Calculations on Cu6TeSe5 [P3m1] (+2% biaxial strain in the (0001) plane, other dimensions held) with PET-MAD-S 1.6 (machine-learned potential) yield a total energy per atom referenced to zero strain of 6.798 meV/atom and a mean in-plane stress σ∥ (positive = tensile) of 2.883 GPa.
Calculations on Ag11CuSn4 [Fmm2] (-3% biaxial strain in the (010) plane) with r2SCAN meta-GGA (remark: doubtful) yield a total energy per atom referenced to zero strain of 11.86 meV/atom.
With r2SCAN meta-GGA, we obtain for Sc6InN7 [R-3m, #166] (remark: doubtful: it includes the strain energy of another functional's geometry) a ΔEf of -1.88 eV/atom.
Calculations on CoCu [Pmmn, #59] (cell parameters taken from PtCu) with TPSS yield a calculated VBM–CBM gap of 0.00 eV.
With DFT (PBE), we obtain for ordered AlAs0.75P0.25 [P-43m, #215] a volume of 22.8 Å3/atom.
With r2SCAN+D3(BJ), we obtain for Al2SeS [P3m1] (P3m1 order with 0% unlike pairs) a calculated VBM–CBM gap of 1.67 eV.
With PBE+D3(BJ), we obtain for ordered In0.25Ga0.75Se [P3m1, #156] an incompressibility of 30 GPa.
With rSCAN, we obtain for Pt2AgCuAl12 [P3m1] (at 20 GPa) a DOS within ~0.4 eV of EF of 0.301 states/eV per atom.
Calculations on Li5AgCl6 [P-3m1, #164] (under uniaxial strain of -1.5% in the [1-100] direction) with DFT (PBEsol) (remark: doubtful) yield a d_max from Cl to its first coordination shell of 2.718 Å.
With DFT (PBE), we obtain for magnesium silicide [Fm-3m, #225] a modulus of rigidity (Hill average) of 45.61 GPa, a modulus of elasticity (Hill average) of 106.9 GPa, an elastic stiffness constant C11 of 116.5 GPa, an elastic stiffness constant C12 of 23.29 GPa and an elastic stiffness constant C44 of 44.95 GPa. As measured, it has a shear modulus of 47.6 GPa (single crystal, isotropic average of measured single-crystal elastic constants), a Young's modulus of 110 GPa (resonant ultrasound), a C11 of 121 GPa (single crystal, 298 K, adiabatic), a C12 of 22 GPa and a C44 of 46.4 GPa (single crystal, 298 K, adiabatic).
Calculations on ScIn2GaO6 [R3, #146] (+1.5% (0001) biaxial strain) with DFT (PBEsol) yield an orientationally averaged effective hole mass (harmonic average) of 1.701 m₀, a total energy per atom referenced to zero strain of 5.343 meV/atom and a mean in-plane stress σ∥ (positive = tensile) of 5.065 GPa.
With PBE+D3(BJ), we obtain for WSSe [P-3m1, #164] (+2.4% strain along the [1-100] axis, no transverse cell relaxation) a frequency of the lowest Γ-point optical mode (negative values denote imaginary frequencies) of 25.63 cm-1.
Calculations on Y3TaO7 [Cmcm] with HSE06@PBE yield a calculated min. direct gap of 5.484 eV.
Calculations on TaCuAl2 [I4/mmm, #139] with DFT (PBE) yield a DOS within ~0.2 eV of EF of 1.099 states/eV per atom and a mean Fermi speed of 2.750 10⁵ m/s.
With HSE06 hybrid DFT, we obtain for ScAlN2 [P4/mmm] a calculated VBM–CBM gap of 1.82 eV.
Calculations on TiMoN2 [P-3m1, #164] (+1.5% (0001) biaxial strain) with PET-OMat-S (machine-learned potential) yield a total energy per atom referenced to zero strain of 6.244 meV/atom and a mean in-plane stress σ∥ (positive = tensile) of 6.456 GPa.
With r2SCAN meta-GGA, we obtain for Ti5MoN6 [C2/m, #12] (-3.6% strain along the [001] axis, no transverse cell relaxation) a DOS within ~0.4 eV of EF of 0.411 states/eV per atom, a total energy per atom referenced to zero strain of 23.22 meV/atom and a uniaxial tensile stress (negative in compression) of -21.95 GPa.
With GW (G₀W₀@LDA), we obtain for ordered Hf0.5Zr0.5O2 [P-4m2, #115] (-1.5% biaxial strain in (001), no Poisson relaxation) a calculated min. direct gap of 6.273 eV.
With DFT (PBEsol), we obtain for ordered Al0.5Ga0.5P [P-4m2, #115] (-2.25% strain along the [110] axis, no transverse cell relaxation) (remark: without LO-TO splitting) a highest Γ-point phonon frequency of 446 cm-1.
Calculations on silicon with MACE-MPA-0 (machine-learned potential) yield a volume of 20.4 Å3/atom. When it is measured, the volume is 20.02 Å³/atom (diffraction).
With PBE+D3(BJ), we obtain for BiSb3SeTe5 [R3m, #160] (+2% (0001) biaxial strain) a lattice parameter a of 4.343 Å, a cell length c of 58.03 Å, a density of 6.786 g cm⁻³, an average nearest-neighbour interatomic distance of 3.044 Å, a minimum first-shell coordination distance d_min of Te of 3.017 Å and a d_max from Te to its first coordination shell of 3.239 Å.
With DFT (PBEsol), we obtain for InGa4ScN6 [Cm, #8] an orientationally averaged effective hole mass (harmonic average) of 0.518 m₀.
With PET-OMat-S (machine-learned potential), we obtain for Ga2Al2SbPAs2 [Ama2] a volume of 24.4 Å3/atom.
With DFT (PBEsol), we obtain for Al3PAs2 [P3m1, #156] (cell parameters taken from Ga3PAs2) an elastic stiffness constant C33 of 153.2 GPa, an elastic stiffness constant C44 of 36.52 GPa, a ν (Hill average) of 0.280, a speed of sound (longitudinal, polycrystalline) of 6.392 km s⁻¹, a transverse sound velocity vt of the polycrystalline aggregate of 3.535 km s⁻¹ and a Debye characteristic temperature from elastic data of 420.0 K.